Computed values

DFT (PBEsol) predicts that Zn2Sn2GeO8 [C2/m, #12] (in the Cd2Sn2GeO8 lattice) (remark: doubtful) has a hole effective mass m_h* harmonically averaged over directions of 4.488 m0.

PET-OMat-S (machine-learned potential) gives Li6CoPb2 [P-62m] an elastic constant C44 of 4.19 GPa and a polycrystalline Poisson's ratio ν (Hill average) of 0.312.

PET-OMat-S (machine-learned potential) gives TaSbS8 [P422] a volume per atom of 21.7 Å³ per atom.

PET-OMat-S (machine-learned potential) predicts that LaHg2 [P6/mmm, #191] (remark: without LO-TO splitting) has a highest optical phonon frequency at Γ of 109 cm^-1.

DFT (PBE) predicts that KLaHf2O6 [Amm2, #38] (starting from the Amm2 structure) has a lattice parameter a of 8.299 Å, a unit-cell edge length b of 5.811 Å, a unit-cell edge length c of 5.848 Å, a density of 7.430 g cm⁻³, a mean nearest-neighbor separation of 2.192 Å and a minimum Hf–neighbor distance d_min of 2.049 Å.

DFT (PBEsol) gives TaAs [I41md] a bulk elastic modulus of 191 GPa.

r2SCAN meta-GGA gives rutile-type silica an electron effective mass of 0.44 m0. Measurements on SiO2 (amorphous) find an electron mass of 0.5 m_e (film, tunnelling effective mass, thermally grown thin oxide, Fowler-Nordheim tunnelling).

DFT (PBEsol) gives ordered Ge0.25Si0.75O2 [P2/m, #10] (biaxial ε_∥ = +1%, (010) plane) a volume per atom of 8.4 Å³ per atom.

DFT (PBEsol) gives ordered Hf0.5Zr0.5O2 [P2_1, #4] (biaxially strained by +3.6% in the (010) plane, cell otherwise fixed) an electron effective mass of 1.86 m0.

SevenNet-0 (machine-learned potential) predicts that AuInSeTe [R3m, #160] has a bulk elastic modulus of 24 GPa.

PET-OMAD-S (machine-learned potential) predicts that ordered SnGe0.5Si1.5N4 [Pm, #6] has a minimum optical phonon frequency ω_min at the Γ point (imaginary modes negative) of 82.99 cm^-1.

DFT (PBEsol) predicts that W2Rh3Co3 [Amm2, #38] (+3% uniaxial strain parallel to [001]) has a theoretical bandgap of 0.00 eV.

DFT (PBE) predicts that ordered In0.5Ga0.5AlO3 [R3, #146] (biaxial ε_∥ = +1%, (0001) plane) has a volume per atom of 10.1 Å³ per atom.

GLLB-SC predicts that zinc-blende aluminum arsenide (under an applied pressure of 2 GPa) has a theoretical minimum direct band gap of 3.470 eV. Experiment gives AlAs (F-43m) at ambient pressure a smallest direct gap of 3.0 eV (approximate).

SCAN predicts that a 2D slab of ordered Hf0.5Ti0.5SeTe (+2.4% in-plane uniaxial strain perpendicular to the shortest lattice vector) has a vacuum work function of 5.11 eV.

SevenNet-l3i5 (machine-learned potential) gives a 2D slab of Sb2SeTe2 (under an in-plane biaxial strain of +1%) a minimum optical phonon frequency ω_min at the Γ point (imaginary modes negative) of 31.56 cm^-1.

PBE+D3(BJ) predicts that AuCu3O8 [Amm2, #38] has a unit-cell edge length b of 2.903 Å, a unit-cell edge length c of 9.904 Å, a density of 6.497 g cm⁻³, a mean nearest-neighbor separation of 1.916 Å and a shortest O–neighbor distance in the first coordination shell of 1.874 Å.

DFT-LDA gives LaScNb2O8 [C2, #5] a theoretical bandgap of 3.24 eV.

DFT (PBE) predicts that Cs3CeF6 [Fm-3m] has a volume per atom of 27.4 Å³ per atom. In experiments on it, the volume is 24.48 Å³/atom (diffraction).

DFT (PBEsol) predicts that YAlN2 [R-3m, #166] (in the YScN2 lattice) has a hole effective mass m_h* harmonically averaged over directions of 0.412 m0.

PET-OMAD-S+D3(BJ) (machine-learned potential) predicts that Zr3Ge3N8 [P-6, #174] has a minimum optical phonon frequency ω_min at the Γ point (imaginary modes negative) of -161.1 cm^-1.

PET-OMat-S (machine-learned potential) gives ordered TiGe0.25Si1.75 [C2, #5] a volume per atom of 14.4 Å³ per atom.

PBEsol+D3(BJ) gives GaAlSb2 [P3m1] a ΔE_f of -0.05 eV per atom.

DFT (PBEsol) gives CsGaTe2 [C2/c, #15] (biaxial ε_∥ = -2%, (010) plane) a volume per atom of 37.7 Å³ per atom. Experiment gives unstrained CsGaTe2 (C2/c) a volume of 38.40 Å³/atom (diffraction).